formula & space group & measured & functional & remark & formation enthalpy [eV atom⁻¹] \\
\hline
Zr$_4$W$_4$Al$_3$Ga & No. 38 & - & PBEsol & - & -0.3 \\
W4Rh & I4/mmm & - & MACE-MPA-0 (machine-learned potential) & - & 0.1 \\
Cs3La3TeS5 & Cm & - & vdW-DF & doubtful: it includes the strain energy of another functional's geometry & -2.1 \\
TeSe & No. 5 & - & PBEsol & - & 0.0 \\
Ta4ZnGeC2 & P-6m2 & - & r2SCAN & - & -0.5 \\
KCuC$_2$ & No. 123 & - & LDA & - & 0.4 \\
SrSn2Te3 & P-3m1 & - & BLYP & - & -0.8 \\
YPt$_2$Zn$_3$ & No. 44 & - & HSE06 & - & -0.8 \\
Ga5As2Sb3 & Imm2 & - & LDA & doubtful: it includes the strain energy of another functional's geometry & -0.2 \\
AlB$_2$P$_2$Sb & No. 156 & - & PET-OMat-S (machine-learned potential) & - & 0.0 \\
MgPb$_3$Sn$_2$Te$_6$ & No. 12 & - & PBEsol & - & -0.4 \\
NaSrCaInBr$_6$ & No. 146 & - & MACE-MPA-0 (machine-learned potential) & - & -1.8 \\
Cu$_8$Ga & No. 139 & - & LDA & doubtful: it includes the strain energy of another functional's geometry & 0.0 \\
Cs$_4$Zn$_2$SnSi & No. 38 & - & LDA & doubtful: it includes the strain energy of another functional's geometry & -0.1 \\
Nb2Al & I4/mmm & - & MACE-MPA-0 (machine-learned potential) & - & -0.2 \\
Zr3CuZn2 & P4/mmm & - & PBEsol & - & -0.2 \\
Ti2SSeTe2 & P3m1 & - & rVV10 & - & -1.0 \\
Mg4ZnSe5 & R3m & - & PBEsol & - & -1.1 \\
Ta$_2$NbTi$_3$C$_3$ & No. 156 & - & HSE06 & doubtful: it includes the strain energy of another functional's geometry & -0.7 \\
TaIrAl & P-62m & - & r2SCAN+rVV10 & - & -0.7 \\
PbMgSSe & R3m & - & PBEsol & - & -0.9 \\
PdWP$_2$ & No. 194 & - & PBEsol & - & -0.5 \\
Ag$_2$MgGeSe$_2$Te$_2$ & No. 5 & - & HSE06 & - & -0.5 \\
C49-TiSi$_2$ & - & TiSi2 (Fddd): formation enthalpy = -160 kJ/mol (mass spectrometry) & HSE06 & - & -0.6 \\
LaHI$_2$ & No. 194 & - & rVV10 & - & -1.6 \\
BiAlO2S & P4mm & - & BLYP & - & -1.7 \\
MoRu4Co & R3 & - & r2SCAN+rVV10 & - & 0.1 \\
Ca$_3$ZnAl$_3$Cd$_2$ & No. 189 & - & r2SCAN+D3(BJ) & doubtful: it includes the strain energy of another functional's geometry & -0.3 \\
Lu$_2$Y$_2$GaN$_5$ & No. 166 & - & PBEsol & - & -1.5 \\
Ni$_3$Pb & No. 194 & - & LDA & - & 0.1 \\
CaGeF$_4$ & No. 38 & - & PET-MAD-S 1.6 (machine-learned potential) & - & -3.1 \\
CsCN & No. 59 & CsCN (Pm-3m): formation enthalpy = -27 kcal/mol (298 K) & LDA & - & -0.2 \\